Simulation summary

V8Si9As7 (P4mm) | r²SCAN | enthalpy of formation -0.4 eV/atom
RbCu(SH)2 (C2) | HSE06 | calculated bandgap 3.8 eV
BiSc(BO3)2 (R-3), (01-12) surface | r²SCAN | γ_surf 0.8 J/m^2
YRh3Be (Pm-3m) | r²SCAN | enthalpy of formation -0.6 eV/atom
CrMo7S14 (R3) | r2SCAN+rVV10 | density 4.94 g/cc | decomposition energy (negative if stable) 74 meV atom⁻¹ | energy of cohesion 4.93 eV/atom | DOS(E_F) 0.27 per eV per atom
Cu2MoO4 (I4_1/amd) | r2SCAN+U | calculated bandgap 1.6 eV
CsCu2Sb (C2/m), (001) surface | r2SCAN+rVV10 | γ_surf 0.2 J/m^2
LaCuZn(101) slab (Pnma) | r²SCAN (remark: on (101), next to Cu, La and Zn) | N2 dissociation barrier relative to the adsorbed molecule at the r2SCAN level 0.59 eV | TS energy for N2 bond scission calculated with the r2SCAN meta-GGA -0.40 eV | r2SCAN energy of N2 fragments coadsorbed on neighboring sites -2.55 eV
CsAuSn15Te15 (P1) | r2SCAN+rVV10 | calculated bandgap 0.0 eV
K2Mg4TiF14 (C2/m) | r²SCAN | rigidity modulus 30 GPa | Young's modulus (Y) 76 GPa
HfZnSi (I4/mmm) | LDA | enthalpy of formation -0.5 eV/atom
GaAl2N3(33-1) slab (Cc) | r²SCAN | γ_surf 2.3 J/m^2
Ca15Al4Sb6Te12 (C2/m) | r2SCAN+rVV10 | calculated bandgap 1.0 eV
V14Mo14O76Se (R3) | HSE06 | calculated bandgap 1.5 eV
half-Heusler HfPdSn (F-43m) | HSE06 | calculated bandgap 0.6 eV
BaPbS2 (C2/c) | derived from a search for surface states (r2SCAN+rVV10) | semi-local surface gap normalised to the bulk value, E_g,surf/E_g,bulk 98 %
GdIn31O48 (R-3) | HSE06 | calculated bandgap 2.6 eV
ScIr2Si2 (I4/mmm), (001) surface | r²SCAN (remark: on (001), with the saddle 0.75 eV below the gas) | E_a(H2O(g) dissociative adsorption, r2SCAN) 0.00 eV
orthorhombic LaInO3(100) slab (Pnma) | r²SCAN | r2SCAN-calculated energy of nondissociative adsorption of H2 -0.13 eV
AgCuZrTe3 (C2/m) | r2SCAN+rVV10 | bulk elastic modulus 43 GPa
GdFe15InSi15O48 (P1) | r2SCAN+U | volume per atom 11 Å^3/atom
MgIr2Al (Fm-3m) | r²SCAN | net spin moment 0.0 μB per atom
orthorhombic perovskite YInO3 | r2SCANh | calculated minimum direct band gap 4.27 eV | calculated band-gap energy (incl. SOC) 4.27 eV | density 6.52 g/cc | decomposition energy (negative if stable) 42 meV atom⁻¹ [expt.: YInO3 (P63cm): band gap = 3.8 eV (powder, diffuse reflectance edge)]
Fe6AlSi (Fm-3m) | r²SCAN | bulk elastic modulus 166 GPa
Mo2Sb2O11 (P-1) | r²SCAN | bulk elastic modulus 82 GPa
NaPd3AsP5 (C2/c) | HSE06 | calculated minimum direct band gap 1.19 eV
ScGe2VSe6(111) slab (Fdd2) | PET-MAD, on structures that it relaxed and DFT didn't (remark: on the second side of (111), O next to Ge, H to Se) | E_a(H2O(g) dissociative adsorption, MLIP//MLIP) 0.50 eV | energy barrier for H2O(ads) dissociation from a machine learning force field (MLFF), with structures optimised by the same model 1.56 eV | MLIP transition-state energy for H2O dissociation on MLIP-relaxed structures 0.50 eV | E_ads(dissociated H2O, adjacent fragments, MLIP//MLIP) 0.49 eV
ZrGe2 (Fddd) | r²SCAN | mean E_vac for a set of vacancies 2.13 eV
Be4BO4N (R3m) | r²SCAN | calculated bandgap 7.6 eV
Cu2In2Se3S (C2) | r²SCAN | rigidity modulus 24 GPa | Young's modulus (Y) 65 GPa
Zr6Si2B (P-62m) | r²SCAN | enthalpy of formation -0.7 eV/atom
Li2CuAlP2(112) slab (P-4m2), slab: large | the study of adsorption in HSE06+D4 (starting from r2SCAN's structures) | HSE06-D4 adsorption energy of CO -0.58 eV